{"compound": "Nb2O5", "space_group": "Pbam", "system": "at 10 GPa", "method": "DFT-PBEsol", "volume [Å³/atom]": 11.6, "measured": "Nb2O5 (C2/c) at ambient pressure: volume 11.91 Å³/atom (diffraction)"}
{"compound": "MoS2", "system": "sheet", "method": "HSE06@PBE", "computed band gap [eV]": 2.39}
{"compound": "CaZn3O4", "space_group": "I-42m, no. 121", "method": "TPSS", "energy of formation [eV/atom]": -1.77}
{"compound": "Ni2AlSb", "space_group": "P4mm, no. 99", "method": "MACE-MPA-0 (machine-learned potential)", "remark": "without LO-TO splitting", "top optical phonon [cm-1]": 281}
{"compound": "YFe3", "space_group": "R-3m, no. 166", "system": "+0.8% equibiaxial strain in (0001)", "method": "DFT-PBE", "computed band gap [eV]": 0.00}
{"compound": "Ge2SbGaTe5", "space_group": "P3m1", "method": "DFT (LDA)", "density of states within about 0.2 eV of the Fermi level [states/eV per atom]": 0.289}
{"compound": "MgZnIn4O8", "space_group": "F-43m", "system": "at 9 GPa", "method": "DFT-PBE", "lattice constant a [Å]": 8.861, "density [g/cm³]": 6.464, "mean distance to the nearest neighbour [Å]": 2.046, "shortest distance from Zn to its first shell of neighbours [Å]": 1.998, "longest distance from Zn to its first shell of neighbours [Å]": 1.998, "change in volume [%]": -5.699}
{"compound": "Ba2TiSnO6", "space_group": "P4/mmm", "system": "+2.4% biaxial strain in the (001) plane, other dimensions held", "method": "SCAN", "energy relative to the unstrained cell [meV/atom]": 18.12, "mean in-plane stress, positive in tension [GPa]": 8.738}
{"compound": "BiFeAl2O6", "space_group": "R3, no. 146", "method": "DFT-r2SCAN", "remark": "not the ground state", "net moment [μB/atom]": 0.50}
{"compound": "NbMoS4", "space_group": "P-6m2, no. 187", "method": "PBE+D3(BJ)", "density [g/cm³]": 4.895, "mean distance to the nearest neighbour [Å]": 2.431, "lattice constant a [Å]": 3.224, "lattice constant c [Å]": 11.95, "mean distance from the Mo site to its 6 nearest neighbours [Å]": 2.414}
{"compound": "Mn3Co6Ga2Sb", "space_group": "P-3m1, no. 164", "method": "DFT-PBE", "remark": "doubtful: the average over energy may be far from the value at the Fermi level itself, and can even change the other way", "spin polarisation near the Fermi level [%]": 55.19}
{"compound": "As2Te3", "system": "sheet", "method": "DFT-r2SCAN", "lowest optical phonon at the zone centre (negative if imaginary) [cm⁻¹]": 29.89}
{"compound": "In3P2As", "space_group": "Cm, no. 8", "system": "Cm configuration, 39% heteroatomic pairs", "method": "DFT-PBEsol", "energy relative to the Cm order with 50% unlike pairs [meV/atom]": 1.573}
{"compound": "NbReS4", "space_group": "P-6m2", "method": "vdW-DF", "density of states within about 0.2 eV of the Fermi level [states/eV per atom]": 0.755}
{"compound": "HfSiO4", "space_group": "P21, no. 4", "system": "-3% equibiaxial strain in (001)", "method": "DFT-PBEsol", "longest distance from Hf to its first shell of neighbours [Å]": 1.945, "strain normal to the (001) plane [%]": -0.093}
{"compound": "MoSn2S2Se4", "space_group": "P-3m1", "method": "DFT-PBEsol", "density of states within about 0.2 eV of the Fermi level [states/eV per atom]": 0.228}
{"compound": "GaSb", "space_group": "P4/mmm, no. 123", "method": "revPBE+SOC", "density of states within about 0.2 eV of the Fermi level [states/eV per atom]": 0.457}
{"compound": "CuCd", "space_group": "Pm-3m, no. 221", "method": "optB88-vdW", "density of states within about 0.2 eV of the Fermi level [states/eV per atom]": 0.265, "mean Fermi velocity [10⁵ m/s]": 14.18}
{"compound": "β-GaSe", "space_group": "P63/mmc", "system": "-0.75% biaxial strain in the (0001) plane", "method": "PET-MAD-S 1.6+D3(BJ) (machine-learned potential)", "lowest optical phonon at the zone centre (negative if imaginary) [cm⁻¹]": 18.34}
{"compound": "RuSi2", "space_group": "Fm-3m, no. 225", "system": "lattice fixed to that of CoSi2", "method": "DFT-PBE", "density of states within about 0.2 eV of the Fermi level [states/eV per atom]": 0.576, "mean Fermi velocity [10⁵ m/s]": 6.661}
{"compound": "dhcp Pd", "system": "starting from the P63/mmc structure", "method": "EAM (force field)", "volume [Å³/atom]": 14.7, "measured": "Pd (Fm-3m): volume 14.75 Å³/atom (diffraction)"}
{"compound": "LuY", "space_group": "P-6m2, no. 187", "method": "MACE-MPA-0 (machine-learned potential)", "volume [Å³/atom]": 30.6}
{"compound": "V7WCN5", "space_group": "Amm2, no. 38", "system": "lattice fixed to that of Nb7WCN5", "method": "DFT-PBE", "density of states within about 0.4 eV of the Fermi level [states/eV per atom]": 0.651, "spin polarisation near the Fermi level [%]": 2.13}
{"compound": "NaLiTe2", "space_group": "P63/mmc, no. 194", "method": "DFT-r2SCAN", "energy of formation [eV/atom]": -0.81}
{"compound": "RhSi", "space_group": "P21/c, no. 14", "system": "-1.5% equibiaxial strain in (001)", "method": "DFT-PBE", "lattice constant a [Å]": 4.538, "lattice constant b [Å]": 4.527, "lattice constant c [Å]": 5.674, "density [g/cm³]": 8.174, "mean distance to the nearest neighbour [Å]": 2.411, "shortest distance from Rh to its first shell of neighbours [Å]": 2.411, "measured": "RhSi (P21/c): a = 4.588, b = 4.568, c = 5.535 Å (on the paper's own axes); unstrained RhSi (cubic, P213): density 8.51 g/cm³"}
{"compound": "GaAl2As3", "space_group": "P3m1", "method": "DFT-PBEsol", "shear modulus (Hill average) [GPa]": 40.62, "Young's modulus (Hill average) [GPa]": 102.5, "Poisson's ratio (Hill average)": 0.261, "Vickers hardness (empirical estimate) [GPa]": 6.134, "longitudinal speed of sound in a polycrystal [km/s]": 5.457}
{"compound": "orthorhombic PtSi", "space_group": "Pnma, no. 62", "system": "-3% equibiaxial strain in (001)", "method": "DFT-PBEsol", "volume [Å³/atom]": 14.5, "measured": "unstrained PtSi (Pnma): volume 14.95 Å³/atom (diffraction)"}
{"compound": "Ta3Ge2Si4", "space_group": "Fmm2", "method": "MACE-MPA-0 (machine-learned potential)", "remark": "without LO-TO splitting", "top optical phonon [cm-1]": 308}
{"compound": "In3GaS4", "space_group": "P3m1", "method": "PBE+D3(BJ)", "hole mass (harmonic mean over directions) [m_e]": 0.287}
{"compound": "In2GaAlN4", "space_group": "P3m1, no. 156", "system": "-0.5% equibiaxial strain in (0001)", "method": "DFT-PBEsol", "hole mass (harmonic mean over directions) [m_e]": 0.269, "energy relative to the unstrained cell [meV/atom]": 0.686, "mean in-plane stress, positive in tension [GPa]": -1.521}
{"compound": "InGa2P3", "space_group": "I-4m2, no. 119", "system": "uniaxially strained by -1.2% along [100]", "method": "rev-vdW-DF2", "mean electron mass [m_e]": 0.07}
{"compound": "AlGaF6", "space_group": "R-3", "system": "+1.5% biaxial strain in the (0001) plane", "method": "MACE-MPA-0 (machine-learned potential)", "energy relative to the unstrained cell [meV/atom]": 0.713, "mean in-plane stress, positive in tension [GPa]": 0.622}